## RbNbO3 (Amm2), on the lattice of KNbO3
DFT-HSE06 results
calculated minimum direct energy gap: 4.154 eV

## Sr2RuFeO6 (P4/mmm), +0.75% uniaxial strain along [110]
rSCAN results
net magnetization: 0.70 μB/atom

## WMoP2Br2 (P-6m2, No. 187)
rVV10 results
calculated energy gap: 0.00 eV

## cadmium zinc sulfide CdZnS2 (P3m1, No. 156)
PBE+D3 results
volume: 22.4 A^3/atom

## hexagonal tungsten monocarbide (P-6m2, No. 187), lattice parameters set to WN values
DFT-PBEsol results
second-order elastic constant C33: 975.1 GPa
second-order elastic constant C44: 338.6 GPa
ν (Hill average): 0.214
longitudinal sound velocity vl (polycrystalline): 7.342 km s⁻¹
isotropic aggregate VS: 4.430 km s⁻¹
ΘD (elastic): 674.5 K
experiment: unstrained WC (P-6m2): C33 = 972 GPa (single crystal), C44 = 328 GPa (single crystal, ultrasonic pulse-echo), longitudinal speed of sound = 7.18 km/s (ceramic, 98.5% dense, sound velocity measurement), transverse speed of sound = 4.4 km/s (ceramic, 98.5% dense, sound velocity measurement), Debye temperature = 621 K (calorimetric, per gram-atom of alloy, low-temperature heat capacity); unstrained WC (hexagonal, P-6m2): Poisson's ratio = 0.22

## gallium aluminum nitride GaAlN2 (P3m1, No. 156)
PBE+D3(BJ) results
calculated minimum direct energy gap: 2.836 eV

## Bi7AsTe4 (P3m1)
PBE+D3(BJ) results
volume: 32.0 A^3/atom

## lithium vanadium manganese oxide LiV3Mn2O8 (C2/m, No. 12)
PBE+U results
volume: 11.3 A^3/atom

## 1T-hafnium(IV) sulfide (P-3m1, No. 164)
DFT-HSE06 results
calculated minimum direct energy gap: 2.762 eV

## YGaN2 (R-3m)
DFT-PBEsol results
effective mass of electrons: 0.40 m_0

## Be3CdO4 (I-42m)
DFT-PBE results
bulk modulus K: 167 GPa

## Mg2AsCl (P3m1, No. 156)
GW (G0W0 from LDA) results
calculated energy gap: 1.97 eV

## double perovskite Sr2AlSbO6, pressure: 20 GPa
DFT-PBE results
cell length a: 7.602 Å
D_calc: 6.349 g cm⁻³
average nearest-neighbor distance ⟨dNN⟩: 2.032 Å
smallest first-neighbour distance of antimony: 1.944 Å
d_max from Sb to its first coordination shell: 1.944 Å
volumetric strain: -9.791 %

## α-quartz SiO2 (P3221), -3% biaxial strain in the (0001) plane, other dimensions held
HSE06@PBE results
calculated energy gap: 7.71 eV
experiment: unstrained SiO2 (quartz, P3121): band gap = 9.0 eV (approximate)

## intermetallic Ni4Ag5Sn3 (P3m1, No. 156)
PW91 results
remark: doubtful: it includes the strain energy of another functional's geometry
formation enthalpy: 0.08 eV/atom

## SnPb2SeTe2 (P-3m1, No. 164)
DFT-PBEsol results
remark: doubtful
hole effective mass (harmonic mean over directions): 0.092 m_0